Compound & Space group & Theory & Result & measured \\
\hline
MgAs₄ & P4₁2₁2 & DFT (r2SCAN) & calculated lowest direct bandgap 1.18 eV & - \\
Bi₂BaF₁₂ & P1̄ & r2SCAN+rVV10 & calculated lowest direct bandgap 3.42 eV; calculated band gap with SOC 3.46 eV & - \\
LiBa2ReN4 & P21/m & DFT (r2SCAN) & calculated lowest direct bandgap 2.19 eV; calculated band gap with SOC 2.19 eV & - \\
In₂Cu₂Se₃S & C2 & DFT (r2SCAN) & calculated lowest direct bandgap 0.15 eV & CuInSe1.5S0.5 (alloy, I-42d): band gap 1.1 eV (film, 295 K, optical transmission) \\